Within MACE-MPA-0 (machine-learned potential), MnAgF6 [R-3] (on the lattice of ReAgF6) (remark: without LO-TO splitting) is found to have a highest-frequency Γ mode without LO–TO splitting of 466 cm-1.

Within HSE06, γ-Mg₂GeO₄ is found to have a computed band-gap energy of 5.24 eV. When Mg2GeO4 (spinel, Fd-3m) is measured, the optical gap is 5.1 eV (film, spectroscopic ellipsometry).

CuRb₂Cs₃Sb₂ [R-3m, rhombohedral] was studied in HISS, where its computed direct band gap equals 2.103 eV.

CuRhZrSc [F-43m, cubic] was studied in HISS, where its min. optical phonon freq. at Γ (imag. as negative) equals 76.53 cm-1.

Within HSE06, Au₂Ag₆TeSe₃ [R3, rhombohedral] is found to have a computed band-gap energy of 0.75 eV.

Within GAM, ScRuNiGa [F-43m] is found to have an E_f of -0.59 eV atom⁻¹.

Li₄HF₃ [Pm-3m, cubic] (+1.5% shear, axes [110] and [001]) was studied in DD-r2SCANH, where its computed band-gap energy equals 11.49 eV.

GaNiHf₄ [I422, tetragonal] was studied in PBEsol, where its min. optical phonon freq. at Γ (imag. as negative) equals 30.46 cm-1.

NbCo2Ni [P4/mmm] was studied in PBEsol+DMFT, where its largest screened d-shell local moment in the paramagnetic phase equals 0.268 μB, its maximum short-time (τ = 0) d-shell moment equals 1.732 μB and its mass enhancement m*/m equals 1.560.

NaGeAs [R3m, rhombohedral] was studied in MS2, where its volume equals 23.4 Å³/atom.

Within r2SCAN, Au₃Sr₂Ge [R-3m, rhombohedral] (+1.5% equibiaxial strain in (0001)) is found to have an a of 5.932 angstrom, a length of lattice vector c of 13.62 angstrom, a density of 10.07 g/cm^3, a mean distance to the closest neighbouring atom of 2.990 angstrom, a minimum first-shell coordination distance d_min of Au of 2.843 angstrom and a first-shell Au bond distance (max.) of 3.438 angstrom.

ZnCd₂MgS₂O₂ [Pm, monoclinic] was studied in PBEsol+U (remark: doubtful: it includes the strain energy of another functional's geometry), where its mixing enthalpy with respect to Pm MgCd₂ZnO₄ and Pm MgCd₂ZnS₄ equals 3.478 meV per atom.

Within r2SCAN+D4, RbO₂Cl [Cmcm, orthorhombic] ((001) biaxial strain, ε∥ = +1%, ε⊥ = 0) is found to have a min. optical phonon freq. at Γ (imag. as negative) of 25.14 cm-1, an average electronic part of the relative permittivity of 2.451 and a static refractive index n(0) averaged over directions of 1.566.

RhFeSi₂ [P4/mmm, tetragonal] was studied in mBEEF, where its density of states N(E) averaged over approximately EF ± 0.2 eV equals 0.384 states/eV per atom, its mean Fermi speed equals 4.570 10⁵ m/s, its spin polarisation near the Fermi level equals 59.76 % and its largest local spin magnetic moment μ_spin equals 1.210 μB.

Mg₄SrGe₃ [P4/mmm, tetragonal] was studied in LDA, where its density of states N(E) averaged over approximately EF ± 0.2 eV equals 0.199 states/eV per atom.

Within PBEsol, TiSiC2 [P63mc] (-4.5% biaxial strain in the (10-10) plane) is found to have a computed band-gap energy of 0.96 eV.

Within HSE06, Ru2CuAl3 [Cmmm] is found to have an E_f of -0.77 eV atom⁻¹.

GaB₂N₂P [I-4m2, tetragonal] (at 6 GPa) was studied in PBEsol (remark: without LO-TO splitting), where its highest-frequency Γ mode without LO–TO splitting equals 949 cm-1.

SnZrO₄ [Cmmm, orthorhombic] (at 8 GPa) was studied in GW (G₀W₀@PBE), where its computed direct band gap equals 4.096 eV.

SnInSb [P3m1, trigonal] was studied in SevenNet-l3i5 (machine-learned potential), where its bulk modulus B0 equals 29 GPa.

Within BEEF-vdW, Al₃MgSr [I-4m2, tetragonal] is found to have an E_f of -0.19 eV atom⁻¹.

Within PBEsol, In₂AlMg [I-4m2, tetragonal] (+3% equibiaxial strain in (001)) is found to have a min. optical phonon freq. at Γ (imag. as negative) of 87.80 cm-1.

Within PBEsol, Na₃TeF [Pm-3m, cubic] ((001) biaxial strain, ε∥ = -2.4%, ε⊥ = 0) is found to have a min. optical phonon freq. at Γ (imag. as negative) of 116.4 cm-1.

Ba₄PO [P2/m, monoclinic] was studied in r2SCAN, where its E_f equals -1.33 eV atom⁻¹.

GaAl₃O₆ [Pc, monoclinic] (-2% [010] uniaxial strain) was studied in r2SCAN, where its volume equals 8.5 Å³/atom.

BeCd4Se5 [I-4] was studied in PBEsol, where its computed band-gap energy equals 0.95 eV.

Within PBEsol, L10 PtFe is found to have an a of 2.685 angstrom, a length of lattice vector c of 3.718 angstrom, a density of 15.54 g/cm^3, a mean distance to the closest neighbouring atom of 2.657 angstrom and a Fe–neighbour distance averaged over the 12 closest atoms of 2.667 angstrom. Measurements on PtFe (P4/mmm) find a = 2.722, c = 3.7 Å (diffraction). Measurements on PtFe (tetraferroplatinum, P4/mmm) find a density of 15.07 g/cm³.

Within PET-OMat-S (machine-learned potential), TaWAl2 [Pm] is found to have a volume of 16.1 Å³/atom.

TaNb6VSe4 [I4mm] was studied in HSE06+D3(BJ), where its computed band-gap energy equals 0.00 eV.

Ni₂TiZrGe₄ [P4mm, tetragonal] (at 5 GPa) was studied in HSE06, where its computed band-gap energy equals 0.00 eV.

Within PET-OMAD-S (machine-learned potential), WB₄ [P6₃/mmc, hexagonal] is found to have a bulk modulus B0 of 270 GPa. When WB4 (hexagonal hP10, P63/mmc) is measured, the bulk modulus is 262.5 GPa (single crystal, 295 K, single-crystal X-ray diffraction under pressure to 54 GPa).

Within HSE12s, AlSc₆N₇ [Immm, orthorhombic] ((001) biaxial strain, ε∥ = +1.6%, ε⊥ = 0) is found to have a computed direct band gap of 1.669 eV, a strain energy Es of 9.712 meV per atom and an average in-plane stress (tensile positive) of 8.670 GPa.